Calculated properties

Ca2Zn4Al3Ga (C222, orthorhombic); DFT-LDA; volume 18 Å³/atom
Lu2RhNi (P4/mmm, tetragonal); DFT (PBEsol); density 12.01 g/cm³; mean distance to the nearest neighbour 2.836 Å; lattice constant a 3.257 Å; lattice constant c 6.666 Å; mean distance from the Lu site to its 8 nearest neighbours 2.843 Å
SnGe3S4 (Pm, monoclinic), (001)-plane biaxial strain: +2.4%, cell clamped out of plane; GW (G0W0 from HSE06); calculated smallest direct gap 2.200 eV [experiment: Ge0.75Sn0.25S (Pnma): smallest direct gap = 1.43 eV (nanostructure, diffuse reflectance)]
SeO2 (Ama2, orthorhombic); DFT (PBEsol); density 4.085 g/cm³; mean distance to the nearest neighbour 1.695 Å; lattice constant a 5.106 Å; lattice constant b 7.339 Å; mean distance from the Se site to its 3 nearest neighbours 1.756 Å [experiment: SeO2 (downeyite, P42/mbc): density = 4.161 g/cm³ (X-ray)]
ZrMoN (P4/nmm, tetragonal); SCAN; density of states within about 0.2 eV of the Fermi level 0.390 states/eV per atom
YLu3O8 (Cm, monoclinic); r2SCAN meta-GGA; formation energy -3.2 eV/atom
AgAl7 (P4/mmm, tetragonal); HSE06 hybrid DFT; formation energy 0.0 eV/atom
Y2NBi (P4/nmm, tetragonal), (110)-plane biaxial strain: +2%, cell clamped out of plane; HSE12+SOC; density of states within about 0.2 eV of the Fermi level 0.025 states/eV per atom; energy relative to the unstrained cell 10.77 meV/atom; mean in-plane stress, positive in tension 3.532 GPa
Ti3SbGa2N2 (P3m1, trigonal); rev-vdW-DF2; density of states within about 0.2 eV of the Fermi level 0.538 states/eV per atom
K2ClBr (R-3m, rhombohedral); BEEF-vdW; calculated band gap 4.5 eV
CaN2Cl2 (C2/m), +0.8% biaxial strain in the (001) plane; HSE06+D3 (remark: without LO-TO splitting); highest zone-center phonon 2551 cm-1
Pd3Au (I4/mmm, tetragonal), -2.25% (100) biaxial strain; r2SCAN meta-GGA; density of states within about 0.2 eV of the Fermi level 1.413 states/eV per atom; mean Fermi velocity 2.496 10⁵ m/s; energy relative to the unstrained cell 5.137 meV/atom; mean in-plane stress, positive in tension -2.705 GPa
MnFe2In3 (P4/mmm, tetragonal); MACE-MPA-0 (machine-learned potential); volume 17 Å³/atom
CoNiCuAl2 (P3m1, trigonal), applied [0001]–[1-100] shear of +4.5%; EAM (force field); lowest optical phonon at the zone centre (negative if imaginary) 108.8 cm⁻¹
MgSnO3 (Cmcm); DFT-LDA; formation energy -2.4 eV/atom
Ba3Mg3AsP2H3 (R3, rhombohedral); MACE-MPA-0 (machine-learned potential); formation energy -0.8 eV/atom
CsCdBiBr6 (P312, trigonal); HSE06 hybrid DFT; calculated band gap 4.4 eV
Y3Sc2GaN6 (P4/mmm, tetragonal); r2SCAN+SOC; calculated band gap 0.6 eV
Hf4AlSnC2 (P-6m2); r2SCAN meta-GGA; resistivity at 300 K 17 μΩ cm
SiO2 (I4/m); DD-r2SCANH; calculated band gap 10.9 eV [experiment: SiO2 (amorphous, fused silica): band gap = 8.9 eV]
NaMnSb (P4/nmm), -1.5% uniaxial strain along [100]; HSE06 hybrid DFT; lattice constant c 7.239 Å; density 4.100 g/cm³; mean distance to the nearest neighbour 2.924 Å; shortest distance from Mn to its first shell of neighbours 2.818 Å; longest distance from Mn to its first shell of neighbours 2.835 Å; mean transverse strain 0.309 % [experiment: unstrained NaMnSb (Cu2Sb type, P4/nmm): density = 4.39 g/cm³ (measured density); unstrained NaMnSb (P4/nmm): c = 7.515 Å (powder, 24 K, neutron diffraction)]
KNa2As (Fm-3m); r2SCAN meta-GGA; formation energy -0.5 eV/atom
BeZn4S4Se (R3m, rhombohedral); BLYP (remark: doubtful: it includes the strain energy of another functional's geometry); formation energy -0.8 eV/atom
TaRuNiCu (Pmmm); LDA (VWN); density of states within about 0.2 eV of the Fermi level 0.231 states/eV per atom
SrAs2Se2S2 (P1, triclinic); optB88-vdW; electron effective mass 0.30 m_e
RbZnSb (P63/mmc, hexagonal); r2SCAN meta-GGA; volume 34 Å³/atom
ZrRu2Si (Fm-3m, cubic), 3 GPa; r2SCAN meta-GGA (remark: without LO-TO splitting); highest zone-center phonon 268 cm-1
La3YP4 (Pm-3m); r2SCAN meta-GGA; bulk modulus 78 GPa
InTeS (Cmcm), at 4.5 GPa; PET-OMAD-S (machine-learned potential); volume 24 Å³/atom
CaWO4 (I41/amd, tetragonal); r2SCAN meta-GGA; calculated smallest direct gap 4.820 eV
Ge5S4Te (C2/m); PET-OMAD-S (machine-learned potential); formation energy -0.2 eV/atom
scheelite-type SrMoO4; r2SCAN meta-GGA; highest zone-centre vibration of the computed cell 897.3 cm⁻¹